DFT results

Crystal, Symmetry, System, measured, Theory, Remark, Result
HgBe3S3Se, P3m1, -, -, DFT (PBE), -, G_Hill 32.86 GPa; Young's modulus (Voigt–Reuss–Hill average) 85.64 GPa; single-crystal elastic constant C11 118.2 GPa; single-crystal elastic constant C12 43.34 GPa; single-crystal elastic constant C13 39.04 GPa
RuMn3Te8, R-3, -, -, PET-OMat-S (machine-learned potential), -, G_Hill 70.26 GPa; Young's modulus (Voigt–Reuss–Hill average) 169.3 GPa; single-crystal elastic constant C11 200.0 GPa; single-crystal elastic constant C12 56.76 GPa; single-crystal elastic constant C13 47.86 GPa; single-crystal elastic constant C33 161.5 GPa
ordered CaCl0.4Br1.6, P4/n, constrained to the Sr5Cl2Br8 lattice, -, PET-OMAD-S (machine-learned potential), -, G_Hill 8.73 GPa; Young's modulus (Voigt–Reuss–Hill average) 22.28 GPa; single-crystal elastic constant C11 34.16 GPa; single-crystal elastic constant C12 8.35 GPa; single-crystal elastic constant C13 7.12 GPa; single-crystal elastic constant C33 35.80 GPa
Al5InAsSb5, Cm, -, -, PET-OMAD-S (machine-learned potential), -, G_Hill 26.28 GPa; Young's modulus (Voigt–Reuss–Hill average) 67.25 GPa; Poisson's ratio (Voigt–Reuss–Hill average) 0.280; calculated Vickers hardness (empirical relation) 3.968 GPa; longitudinal sound speed in the polycrystalline material 4.375 km/s; transverse acoustic velocity vT in polycrystalline form 2.420 km/s
TiMoAl6, C2/m, -, -, PET-OMat-S (machine-learned potential), -, G_Hill 88.73 GPa; Young's modulus (Voigt–Reuss–Hill average) 213.8 GPa; Poisson's ratio (Voigt–Reuss–Hill average) 0.205; longitudinal sound speed in the polycrystalline material 7.621 km/s; transverse acoustic velocity vT in polycrystalline form 4.643 km/s; Debye temperature from elastic wave velocities 613.5 K
cubic PbTiO3, Pm-3m, -, "C11 = 234 GPa (cubic paraelectric, 783 K), C44 = 62 GPa (cubic paraelectric, 783 K); PbTiO3 (P4mm): Young's modulus = 81 GPa (298 K)", r2SCAN meta-GGA, -, G_Hill 103.2 GPa; Young's modulus (Voigt–Reuss–Hill average) 262.7 GPa; single-crystal elastic constant C11 320.3 GPa; single-crystal elastic constant C12 129.2 GPa; single-crystal elastic constant C44 108.6 GPa
cubic perovskite SrZrO3, -, -, "SrZrO3 (perovskite, Pnma): Young's modulus = 170 GPa", DFT-LDA, -, G_Hill 98.62 GPa; Young's modulus (Voigt–Reuss–Hill average) 249.4 GPa; single-crystal elastic constant C11 371.7 GPa; single-crystal elastic constant C12 78.76 GPa; single-crystal elastic constant C44 75.30 GPa
ordered AlSb0.75As0.25, P-43m, -, -, SevenNet-0 (machine-learned potential), -, G_Hill 19.95 GPa; Young's modulus (Voigt–Reuss–Hill average) 53.14 GPa; single-crystal elastic constant C11 73.19 GPa; single-crystal elastic constant C12 42.32 GPa; single-crystal elastic constant C44 23.69 GPa
YInN2, I4/mmm, -, -, SevenNet-0 (machine-learned potential), -, G_Hill 77.70 GPa; Young's modulus (Voigt–Reuss–Hill average) 198.9 GPa; Γ-point frequency of the computational cell's topmost phonon branch 504.4 1/cm; total energy with respect to the P4/nmm-ordered phase -5.971 meV/atom
Ba2OI2, Cmmm, -, -, MACE-MPA-0+D3(BJ) (machine-learned potential), -, G_Hill 9.52 GPa; Young's modulus (Voigt–Reuss–Hill average) 24.46 GPa
YPb3, Pm-3m, -, -, DFT (PBEsol), -, G_Hill 12.31 GPa; Young's modulus (Voigt–Reuss–Hill average) 34.44 GPa; single-crystal elastic constant C11 62.83 GPa; single-crystal elastic constant C12 53.43 GPa; single-crystal elastic constant C44 22.93 GPa; Poisson's ratio (Voigt–Reuss–Hill average) 0.399
rhombohedral LiNbO3, R3c, -, "shear modulus = 68 GPa, Young's modulus = 170 GPa, C11 = 203 GPa (single crystal), C12 = 53 GPa (single crystal, constant field), C13 = 75 GPa (single crystal), C33 = 243 GPa (trigonal, single crystal, 298 K, adiabatic)", PET-OMat-S (machine-learned potential), -, G_Hill 54.85 GPa; Young's modulus (Voigt–Reuss–Hill average) 140.2 GPa; single-crystal elastic constant C11 182.9 GPa; single-crystal elastic constant C12 59.09 GPa; single-crystal elastic constant C13 64.65 GPa; single-crystal elastic constant C33 209.2 GPa
RuAl2, Fddd, -, "Debye temperature = 520 K (orthorhombic TiSi2 type, ceramic, from elastic constants, ultrasonic pulse echo)", MACE-MPA-0 (machine-learned potential), -, G_Hill 100.4 GPa; Young's modulus (Voigt–Reuss–Hill average) 254.8 GPa; Poisson's ratio (Voigt–Reuss–Hill average) 0.269; longitudinal sound speed in the polycrystalline material 7.157 km/s; transverse acoustic velocity vT in polycrystalline form 4.022 km/s; Debye temperature from elastic wave velocities 555.1 K
SnSi5C4Ge2, Cm, -, -, SevenNet-l3i5 (machine-learned potential), -, G_Hill 54.30 GPa; Young's modulus (Voigt–Reuss–Hill average) 139.2 GPa; Poisson's ratio (Voigt–Reuss–Hill average) 0.282; calculated Vickers hardness (empirical relation) 8.199 GPa; longitudinal sound speed in the polycrystalline material 6.450 km/s; transverse acoustic velocity vT in polycrystalline form 3.555 km/s
ordered Sn0.1Si0.4Ge0.5, I-4, -, -, PET-OMat-S (machine-learned potential), -, G_Hill 46.31 GPa; Young's modulus (Voigt–Reuss–Hill average) 112.4 GPa; single-crystal elastic constant C11 118.7 GPa; single-crystal elastic constant C12 34.20 GPa; single-crystal elastic constant C13 42.74 GPa; single-crystal elastic constant C33 111.6 GPa
Sc5AlN6, R32, -, -, PET-OMAD-S (machine-learned potential), -, G_Hill 76.06 GPa; Young's modulus (Voigt–Reuss–Hill average) 198.1 GPa; Poisson's ratio (Voigt–Reuss–Hill average) 0.302; longitudinal sound speed in the polycrystalline material 8.529 km/s; transverse acoustic velocity vT in polycrystalline form 4.543 km/s; Debye temperature from elastic wave velocities 649.2 K
Zr3WN4, P-6m2, -, -, PET-OMAD-S (machine-learned potential), -, G_Hill 139.7 GPa; Young's modulus (Voigt–Reuss–Hill average) 354.9 GPa; single-crystal elastic constant C11 452.9 GPa; single-crystal elastic constant C12 161.3 GPa; single-crystal elastic constant C13 167.1 GPa; single-crystal elastic constant C33 420.2 GPa
Pb3SeTe2, P-6m2, -, -, MACE-MPA-0 (machine-learned potential), -, G_Hill 14.72 GPa; Young's modulus (Voigt–Reuss–Hill average) 39.13 GPa; single-crystal elastic constant C11 50.73 GPa; single-crystal elastic constant C12 28.53 GPa; single-crystal elastic constant C13 29.00 GPa; single-crystal elastic constant C33 72.94 GPa
ordered Si1.5Ge1.5N4, R3, -, -, PET-OMat-S+D3(BJ) (machine-learned potential), -, G_Hill 121.4 GPa; Young's modulus (Voigt–Reuss–Hill average) 308.5 GPa; single-crystal elastic constant C11 414.5 GPa; single-crystal elastic constant C12 139.0 GPa; single-crystal elastic constant C13 114.4 GPa; single-crystal elastic constant C33 452.5 GPa
BaHgFeAs2, F222, -, -, PET-OMat-S (machine-learned potential), -, G_Hill 16.66 GPa; Young's modulus (Voigt–Reuss–Hill average) 44.71 GPa; Γ-point frequency of the computational cell's topmost phonon branch 171.8 1/cm; Poisson's ratio (Voigt–Reuss–Hill average) 0.342; longitudinal sound speed in the polycrystalline material 3.076 km/s; transverse acoustic velocity vT in polycrystalline form 1.508 km/s
MnFeB2, Pmc21, -, -, MACE-MPA-0 (machine-learned potential), -, G_Hill 160.5 GPa; Young's modulus (Voigt–Reuss–Hill average) 378.6 GPa; Poisson's ratio (Voigt–Reuss–Hill average) 0.180; longitudinal sound speed in the polycrystalline material 7.667 km/s; transverse acoustic velocity vT in polycrystalline form 4.791 km/s; Debye temperature from elastic wave velocities 790.2 K
NbAs, P-6m2, -, -, PET-OMAD-S (machine-learned potential), -, G_Hill 86.78 GPa; Young's modulus (Voigt–Reuss–Hill average) 218.7 GPa; single-crystal elastic constant C11 203.2 GPa; single-crystal elastic constant C12 88.55 GPa; single-crystal elastic constant C13 132.3 GPa; single-crystal elastic constant C33 318.3 GPa
TiNbMoAl, F-43m, -, -, PET-OMat-S (machine-learned potential), -, G_Hill 39.19 GPa; Young's modulus (Voigt–Reuss–Hill average) 108.7 GPa; single-crystal elastic constant C11 189.9 GPa; single-crystal elastic constant C12 145.3 GPa; single-crystal elastic constant C44 57.15 GPa; Poisson's ratio (Voigt–Reuss–Hill average) 0.387
InGaP2, P-4m2, on the lattice of InGaAs2, -, DFT (PBE), doubtful, G_Hill 31.58 GPa; Young's modulus (Voigt–Reuss–Hill average) 72.64 GPa; single-crystal elastic constant C11 78.44 GPa; single-crystal elastic constant C12 7.04 GPa; single-crystal elastic constant C13 17.62 GPa; single-crystal elastic constant C33 69.86 GPa